DFT results

GGA-PBE gives HfTiVN3 (P3m1) (+0.8% biaxial strain in the (11-20) plane) (remark: doubtful) a length of lattice vector a of 3.089 angstrom, a c lattice constant of 7.434 angstrom, a density ρ of 8.689 g/cm3, a mean nearest-neighbour distance of 2.143 angstrom, a distance from vanadium to the closest atom in its first coordination shell of 2.107 angstrom and a longest center-to-vertex distance in the V coordination polyhedron of 2.156 angstrom.
PBE+D3(BJ) gives dibismuth tritelluride (#166) (biaxially strained by +0.5% in the (0001) plane) a length of lattice vector a of 4.405 angstrom, a c lattice constant of 29.97 angstrom, a density ρ of 7.921 g/cm3, a mean nearest-neighbour distance of 3.107 angstrom, a distance from tellurium to the closest atom in its first coordination shell of 3.073 angstrom and a longest center-to-vertex distance in the Te coordination polyhedron of 3.241 angstrom. In the lab, unstrained Bi2Te3 (R-3m) shows a = 4.38, c = 30.57 Å. In the lab, unstrained Bi2Te3 (tellurobismuthite, R-3m) shows a density of 7.815 g/cm³.
GGA-PBE gives copper zinc tin sulphide (#121) a length of lattice vector a of 5.467 angstrom, a c lattice constant of 10.96 angstrom, a density ρ of 4.455 g/cm3, a mean nearest-neighbour distance of 2.343 angstrom, a distance from copper to the closest atom in its first coordination shell of 2.316 angstrom and a longest center-to-vertex distance in the Cu coordination polyhedron of 2.316 angstrom. Experiment gives it a = 5.433, c = 10.837 Å (powder X-ray diffraction) and a density of 4.567 g/cm³ (kesterite, powder, X-ray density, X-ray diffraction).
GGA-PBEsol predicts that paraelectric lithium metaniobate (#167) (P = 10 GPa) has a length of lattice vector a of 5.089 angstrom, a c lattice constant of 13.37 angstrom, a density ρ of 4.913 g/cm3, a mean nearest-neighbour distance of 1.901 angstrom, a distance from oxygen to the closest atom in its first coordination shell of 1.887 angstrom and a longest center-to-vertex distance in the O coordination polyhedron of 1.957 angstrom. As measured, LiNbO3 (R-3c) at ambient pressure has a = 5.138, c = 13.499 Å (diffraction). As measured, LiNbO3 (trigonal, R3c) at ambient pressure has a density of 4.65 g/cm³.
GGA-PBEsol gives Fe4 Sb2 Zr3 (#189) (under uniaxial strain of +1.5% in the [11-20] direction) a length of lattice vector a of 6.567 angstrom, a c lattice constant of 3.917 angstrom, a density ρ of 8.329 g/cm3, a mean nearest-neighbour distance of 2.479 angstrom, a distance from iron to the closest atom in its first coordination shell of 2.406 angstrom and a longest center-to-vertex distance in the Fe coordination polyhedron of 2.910 angstrom.
rev-vdW-DF2 predicts that Ge2 Sb1 Sc1 Se5 (#156) (biaxially strained by -2.25% in the (0001) plane) has a length of lattice vector a of 3.871 angstrom, a c lattice constant of 16.25 angstrom, a density ρ of 5.563 g/cm3, a mean nearest-neighbour distance of 2.721 angstrom, a distance from antimony to the closest atom in its first coordination shell of 2.752 angstrom and a longest center-to-vertex distance in the Sb coordination polyhedron of 3.056 angstrom.
GGA-PBE predicts that Al1 Ga5 N6 (#8) (biaxially strained by +3% in the (100) plane) has a length of lattice vector a of 16.37 angstrom, a unit-cell edge length b of 3.299 angstrom, a c lattice constant of 5.367 angstrom, a density ρ of 5.268 g/cm3, a mean nearest-neighbour distance of 1.962 angstrom and a distance from aluminum to the closest atom in its first coordination shell of 1.912 angstrom.
GGA-PBE gives Se1 Te1 Zn2 (#156) a length of lattice vector a of 4.212 angstrom, a c lattice constant of 6.915 angstrom, a density ρ of 5.273 g/cm3 and a mean nearest-neighbour distance of 2.536 angstrom.